WMoTe4 [P-6m2]; rev-vdW-DF2; single-crystal elastic constant C13 11.83 GPa; single-crystal elastic constant C33 46.76 GPa; single-crystal elastic constant C44 20.83 GPa; Voigt-Reuss-Hill Poisson ratio ν_VRH 0.185
Li2TaNbO6 [R-3]; DFT-PBE; a-axis lattice constant 5.203 Å; c lattice constant 13.83 Å; mass density 5.897 g cm⁻³; ⟨dNN⟩ 1.996 Å; minimum nearest-neighbour distance 1.994 Å
PdNiSi4 [R-3m], neutral Pd vacancy, supercell size: 24 atoms, reference: pure elements; DFT-PBEsol; formation energy 1.98 eV
Al3Ge [P6_3/mmc]; DFT (LDA); formation energy per atom 0.10 eV/atom
Bi2O2S [I4/mmm], (100)-oriented surface, film thickness 7.6 Å; SevenNet-0 (machine-learned potential); surface formation energy 0.31 J m⁻²
TaWSe4 [C2/m], 2D form, 1L; DFT-PBE (remark: doubtful: it includes the strain energy of another functional's geometry); formation energy per atom -0.67 eV/atom
Ta2RuCo [P4/mmm]; DFT-PBEsol (remark: not the ground state); mean atomic volume 14.7 Å³ per atom
K4Ag2SbAs [Amm2]; DFT-PBE; longitudinal wave velocity of the polycrystalline aggregate 2.929 km/s; aggregate shear-wave velocity VS 1.599 km/s; Debye characteristic temperature from elastic data 165.3 K
K2ClBr [R-3m], (11-20)-oriented surface, film thickness 9.0 Å; PBE+D3(BJ); ionisation energy 5.67 eV
Ag2In2TeSe3 [Fmm2]; DFT-PBEsol; polycrystalline shear modulus in the Voigt-Reuss-Hill approximation 14.00 GPa; Young's modulus (Voigt–Reuss–Hill average) 38.51 GPa; maximum zone-centre vibrational frequency of the computational cell 199.4 cm^-1; mixing energy relative to AgInTe2 and AgInSe2 in the P-4m2 structure 5.716 meV atom⁻¹; Voigt-Reuss-Hill Poisson ratio ν_VRH 0.375; longitudinal wave velocity of the polycrystalline aggregate 3.450 km/s
Co6Pd [C2/m], (100) surface, 12.6 Å film; vdW-DF-C09 (remark: doubtful: it includes the strain energy of another functional's geometry); surface formation energy 2.97 J m⁻²
CsRbLiInCl6 [R3m]; DFT-r2SCAN; mean atomic volume 27.5 Å³ per atom
matlockite-type SrFCl, O atom occupying a F lattice site, O doping level: 12.5%; HSE06@PBE; calculated maximum bandgap in the neighbourhood of the Fermi energy 4.406 eV; calculated E_LUMO − E_HOMO 2.636 eV; total spin moment per cell 1 Bohr magnetons; maximum local spin moment 0.447 Bohr magnetons
Na2PdC2 [P-3m1], Rh atom occupying a Pd lattice site, 1/6 substitution; rSCAN; calculated maximum bandgap in the neighbourhood of the Fermi energy 0.325 eV; calculated E_LUMO − E_HOMO 0.000 eV [measured: undoped Na2PdC2 (P-3m1): smallest direct gap 2.09 eV (powder, diffuse reflectance)]
Ba2N [R-3m], (11-20)-oriented surface, film thickness 8.1 Å; DFT-PBE; ⟨dNN⟩ 2.515 Å; distance between the top and bottom atomic planes of the slab 6.493 Å; minimum nearest-neighbour distance 2.505 Å
Mg2Sb3 [P-3m1], (11-20)-oriented surface, film thickness 4.8 Å; DFT-PBE; ⟨dNN⟩ 2.848 Å; distance between the top and bottom atomic planes of the slab 2.541 Å; minimum nearest-neighbour distance 2.838 Å
L10 PdPt, neutral Pd vacancy, 32-atom supercell, Pt-rich conditions; DFT-PBE (remark: doubtful: it includes the strain energy of another functional's geometry); formation energy 0.93 eV
Cr3B4 [Immm], (100)-oriented surface, film thickness 4.3 Å; DFT-r2SCAN (remark: doubtful); N(E) within ~0.2 eV of EF 0.737 states/eV per atom
PtNiTe2 [R3m], (11-20)-oriented surface, film thickness 3.9 Å; DFT-PBEsol; surface formation energy 0.70 J m⁻²
BAlAsBi [R3m]; PET-MAD-S 1.6 (machine-learned potential); mean atomic volume 22.0 Å³ per atom
SrAuSi3 [I4mm], (100)-oriented surface, film thickness 4.4 Å; DFT-PBEsol; surface formation energy 0.88 J m⁻²
HfZrS4 [P-3m1], neutral Zr vacancy, periodic cell with 24 atoms; DFT-HSE06 (remark: doubtful: the moment doesn't fit the electron count, so bands are partly filled on this k-mesh); calculated maximum bandgap in the neighbourhood of the Fermi energy 0.799 eV; calculated E_LUMO − E_HOMO 0.000 eV; total spin moment per cell 1 Bohr magnetons; maximum local spin moment 0.128 Bohr magnetons
SiC [R-3m], (11-20)-oriented surface, film thickness 4.6 Å; DFT (LDA); ⟨dNN⟩ 1.630 Å; distance between the top and bottom atomic planes of the slab 2.816 Å; minimum nearest-neighbour distance 1.383 Å
Na2Li2TeSe [R3m], neutral Se vacancy, supercell size: 24 atoms, reference: pure elements; DFT-PBEsol; formation energy 3.67 eV
Co3Ni2Si10 [C2/m], (001)-oriented surface, film thickness 8.1 Å; DFT (LDA); calculated VBM–CBM gap 0.00 eV
Ni3GeSi2 [Pmmn], (001) surface, 14.3 Å film; PW91 (remark: doubtful: it includes the strain energy of another functional's geometry); surface formation energy 1.22 J m⁻²
GeSi5 [Imm2], (100)-oriented surface, H-capped slab of thickness 5.8 Å; DFT-PBE (remark: doubtful: it includes the strain energy of another functional's geometry); surface energy referenced to the bulk and molecular H2 0.170 J m⁻²
Hf3S2Se2Te2, neutral Te vacancy in a sheet, supercell size: 27 atoms, reference: pure elements; DFT-PBE (remark: doubtful: it includes the strain energy of another functional's geometry); formation energy 2.36 eV
ZrTi3O8 [Cmmm], neutral Zr vacancy, periodic cell with 48 atoms; DFT-r2SCAN (remark: doubtful); total spin moment per cell 4 Bohr magnetons
Ba2TiNbS6 [P-3m1], (10-10)-oriented surface, film thickness 11.5 Å; DFT (LDA); N(E) within ~0.2 eV of EF 0.108 states/eV per atom
B1 ZrN, Hf atom occupying a Zr lattice site, 1/16 substitution; DFT (LDA); N(E) within ~0.4 eV of EF 0.320 states/eV per atom
NaLaO2 [R-3m], (11-20)-oriented surface, film thickness 7.2 Å; PET-OMat-S (machine-learned potential); surface formation energy 0.88 J m⁻²